{"formula": "hexagonal VHI", "sg": "P6_3/mmc, No. 194", "case": "at 2 GPa", "xc": "PBE", "cell length a [angstrom]": 4.718, "c-axis length [angstrom]": 7.029, "ρ_calc [g/cm3]": 4.384, "mean nearest-neighbor separation [angstrom]": 2.079, "distance from vanadium to the closest atom in its first coordination shell [angstrom]": 1.757, "longest V–X distance (X = first-shell neighbor) [angstrom]": 1.757}
{"formula": "orthorhombic VNbO4", "sg": "Cmmm, No. 65", "case": "ε_biax = -0.5% in the (001) plane", "xc": "PBEsol", "cell length a [angstrom]": 6.538, "cell length b [angstrom]": 6.629, "c-axis length [angstrom]": 2.975, "ρ_calc [g/cm3]": 5.353, "mean nearest-neighbor separation [angstrom]": 1.975, "distance from niobium to the closest atom in its first coordination shell [angstrom]": 1.979}
{"formula": "orthorhombic Ag3NbSe4", "sg": "Ima2, No. 46", "xc": "r2SCAN", "remark": "doubtful: it includes the strain energy of another functional's geometry", "ΔE vs. P-43m order [meV per atom]": 198.7}
{"formula": "trigonal Hg6SSe2Te3", "sg": "P3m1, No. 156", "case": "strained +3.6% in shear between [0001] and [1-100]", "xc": "Stillinger-Weber (force field)", "elastic strain energy [meV per atom]": 1.850, "τ [GPa]": 0.539}
{"formula": "GeHf2O6", "sg": "C222", "case": "at 1 GPa", "xc": "PBE", "calculated direct gap Eg,dir [eV]": 4.629}
{"formula": "hexagonal VBN2", "sg": "P-6m2, No. 187", "xc": "rVV10", "remark": "not the ground state; without LO-TO splitting", "highest optical phonon frequency at Γ [cm⁻¹]": 997}
{"formula": "BaPbSn2F8", "case": "two-dimensional crystal, in-plane strain: +1.5%, biaxial", "xc": "PBE", "elastic strain energy [meV per atom]": 1.796, "mean normal membrane stress (tension positive) [N/m]": 0.862}
{"formula": "Sr", "sg": "Fm-3m", "xc": "HSEsol", "remark": "doubtful: the step to a band edge, which was taken from another method's bands, may not hold here", "calculated band gap [eV]": 0.00, "expt.": "band gap = 0 eV (a metal, no gap)"}
{"formula": "tetragonal Pb3Sn2Se2Te3", "sg": "I4mm, No. 107", "xc": "PBE", "remark": "doubtful: the gap is so narrow that the bands may be inverted", "conduction-band effective mass [mₑ]": 0.24}
{"formula": "Mg2AsCl", "sg": "R3m", "xc": "PBE+D3(BJ)", "remark": "without LO-TO splitting", "highest optical phonon frequency at Γ [cm⁻¹]": 326}
{"formula": "β-mercury(II) sulfide", "xc": "SCAN", "mean atomic volume [A^3/atom]": 25.8, "expt.": "volume = 25.05 Å³/atom (diffraction)"}
{"formula": "HfSSe", "case": "two-dimensional crystal", "xc": "HSEsol", "remark": "doubtful", "E_vac − E_CBM [eV]": 4.85}